DFT results

crystal & space group & system & lab value & method & remark & result \\
\hline
Ni3Ag & Cmmm & - & - & DFT (PBEsol) & - & mass density 9.848 g/cm3; average nearest-neighbour interatomic distance 2.563 Å; length of lattice vector a 5.134 Å; lattice parameter b 7.206 Å; lattice parameter c 2.588 Å; ⟨d⟩ from the Ni site to its 12 NNs 2.568 Å \\
ordered Cd0.6Mg0.4S0.8Se0.2 & R3m & - & - & DFT (PBE) & - & mass density 3.849 g/cm3; average nearest-neighbour interatomic distance 2.535 Å; length of lattice vector a 4.164 Å; lattice parameter c 51.12 Å; ⟨d⟩ from the Mg site to its 4 NNs 2.515 Å \\
ordered ZnHf0.5Zr0.5O3 & P4/mmm & - & - & DFT (PBE) & - & mass density 5.954 g/cm3; average nearest-neighbour interatomic distance 2.189 Å; length of lattice vector a 4.098 Å; lattice parameter c 8.244 Å; ⟨d⟩ from the Zn site to its 12 NNs 2.908 Å \\
CuSbC2O6 & R-3 & - & - & DFT (PBEsol) & - & mass density 4.586 g/cm3; average nearest-neighbour interatomic distance 1.491 Å; length of lattice vector a 4.884 Å; lattice parameter c 16.06 Å; ⟨d⟩ from the Sb site to its 6 NNs 2.324 Å \\
SnCuO2 & Pm & at p = 1.5 GPa & - & rev-vdW-DF2 & - & mass density 6.535 g/cm3; average nearest-neighbour interatomic distance 2.034 Å; ⟨d⟩ from the Cu site to its 3 NNs 2.045 Å \\
Ge2BiGaTe5 & P3m1 & - & - & rev-vdW-DF2 & - & mass density 6.732 g/cm3; average nearest-neighbour interatomic distance 2.943 Å; length of lattice vector a 4.230 Å; lattice parameter c 16.90 Å; ⟨d⟩ from the Bi site to its 6 NNs 3.162 Å \\
LiNbO3-type TiMnO3 & - & - & density 4.68 g/cm³ (LiNbO3 structure (MnTiO3-II)), a = 5.205, c = 13.7 Å (LiNbO3 structure (MnTiO3 II)) & DFT (PBEsol) & not the ground state & mass density 4.776 g/cm3; average nearest-neighbour interatomic distance 1.909 Å; length of lattice vector a 5.145 Å; lattice parameter c 13.73 Å; ⟨d⟩ from the Mn site to its 6 NNs 2.150 Å \\
HfSi7C4Ge4 & P3m1 & - & - & rev-vdW-DF2 & - & mass density 4.891 g/cm3; average nearest-neighbour interatomic distance 2.140 Å; length of lattice vector a 3.048 Å; lattice parameter c 30.11 Å; ⟨d⟩ from the Hf site to its 10 NNs 2.952 Å \\
CuPt7 & Fm-3m & - & density 19.958 g/cm³ (kitagohaite, Ca7Ge type, calculated from X-ray cell), a = 7.789 Å (diffraction) & DFT (PBEsol) & - & mass density 20.32 g/cm3; average nearest-neighbour interatomic distance 2.744 Å; length of lattice vector a 7.760 Å; ⟨d⟩ from the Cu site to its 12 NNs 2.744 Å \\
In4P2AsBi & R3m & - & - & DFT (PBE) & - & mass density 5.510 g/cm3; average nearest-neighbour interatomic distance 2.649 Å; length of lattice vector a 4.392 Å; lattice parameter c 43.57 Å; ⟨d⟩ from the Bi site to its 4 NNs 2.881 Å \\
CuZnO2 & P-6m2 & - & - & DFT (PBE) & - & mass density 5.840 g/cm3; average nearest-neighbour interatomic distance 2.018 Å; length of lattice vector a 3.496 Å; lattice parameter c 4.323 Å; ⟨d⟩ from the Cu site to its 5 NNs 2.076 Å \\
ordered Cd0.5Mg0.5SnO2 & P4mm & - & - & rev-vdW-DF2 & - & mass density 5.315 g/cm3; average nearest-neighbour interatomic distance 2.173 Å; length of lattice vector a 4.022 Å; lattice parameter c 8.461 Å; ⟨d⟩ from the Mg site to its 4 NNs 2.017 Å \\
Pb2ZrRuO6 & R3m & - & - & DFT (PBEsol) & - & mass density 8.857 g/cm3; average nearest-neighbour interatomic distance 2.103 Å; length of lattice vector a 5.692 Å; lattice parameter c 14.09 Å; ⟨d⟩ from the Ru site to its 6 NNs 1.966 Å \\
Ba2ZrRuO6 & Fm-3m & -3% (001) biaxial strain & - & DFT (PBE) & - & mass density 6.913 g/cm3; average nearest-neighbour interatomic distance 2.164 Å; shortest Ru nearest-neighbour distance 1.963 Å; distance from ruthenium to the furthest atom in its first coordination sphere 2.055 Å; out-of-plane strain normal to (001) 1.906 % \\
sodium tetrachloroindate & R-3m & - & - & DFT (PBE) & - & mass density 3.090 g/cm3; average nearest-neighbour interatomic distance 2.678 Å; length of lattice vector a 4.999 Å; lattice parameter c 20.83 Å; mean radius of the first coordination shell around the chlorine site 3.069 Å \\
ordered Sc0.5Al0.5N & P3m1 & - & - & DFT (PBE) & - & mass density 3.307 g/cm3; average nearest-neighbour interatomic distance 1.953 Å; length of lattice vector a 3.338 Å; lattice parameter c 5.200 Å; mean radius of the first coordination shell around the aluminum site 1.894 Å \\
cubic tungsten trioxide & - & uniaxial strain ∥ [001]: +2% & unstrained WO3 (P21/c): density 7.16 g/cm³ & DFT (PBEsol) & - & mass density 6.851 g/cm3; average nearest-neighbour interatomic distance 1.912 Å; shortest W nearest-neighbour distance 1.902 Å; distance from tungsten to the furthest atom in its first coordination sphere 1.942 Å; strain averaged over the two transverse directions -0.124 % \\
WZ gallium arsenide & - & - & a = 3.989, c = 6.564 Å (powder); GaAs (zincblende, F-43m): density 5.32 g/cm³ (300 K) & DFT (PBEsol) & - & mass density 5.292 g/cm3; average nearest-neighbour interatomic distance 2.449 Å; length of lattice vector a 3.991 Å; lattice parameter c 6.580 Å; ⟨d⟩ from the As site to its 4 NNs 2.452 Å \\
HgPbAsBi & R3m & - & - & DFT (PBE) & - & mass density 7.781 g/cm3; average nearest-neighbour interatomic distance 2.777 Å; length of lattice vector a 4.657 Å; lattice parameter c 23.58 Å; ⟨d⟩ from the Pb site to its 4 NNs 2.927 Å \\
MgHgZnTe3 & C222 & - & - & DFT (PBEsol) & - & mass density 5.848 g/cm3; average nearest-neighbour interatomic distance 2.718 Å; length of lattice vector a 6.310 Å; lattice parameter b 19.27 Å; lattice parameter c 6.289 Å \\
Sn3Al & P4/mmm & - & - & DFT (PBE) & - & mass density 6.304 g/cm3; average nearest-neighbour interatomic distance 3.147 Å; length of lattice vector a 3.514 Å; lattice parameter c 8.172 Å; ⟨d⟩ from the Sn site to its 12 NNs 3.353 Å \\
InS & Fm-3m & - & InS (Pnnm): density 5.18 g/cm³ & DFT (PBE) & - & mass density 5.299 g/cm3; average nearest-neighbour interatomic distance 2.844 Å; length of lattice vector a 5.689 Å; ⟨d⟩ from the S site to its 6 NNs 2.844 Å \\
PbBeSSe & R3m & - & - & DFT (PBEsol) & - & mass density 5.633 g/cm3; average nearest-neighbour interatomic distance 2.409 Å; length of lattice vector a 3.620 Å; lattice parameter c 25.50 Å; ⟨d⟩ from the Be site to its 6 NNs 2.857 Å \\
SnSSe & P-6m2 & - & - & PBE+D3(BJ) & - & mass density 5.563 g/cm3; average nearest-neighbour interatomic distance 2.726 Å; length of lattice vector a 3.722 Å; lattice parameter c 11.43 Å; ⟨d⟩ from the Sn site to its 6 NNs 2.726 Å \\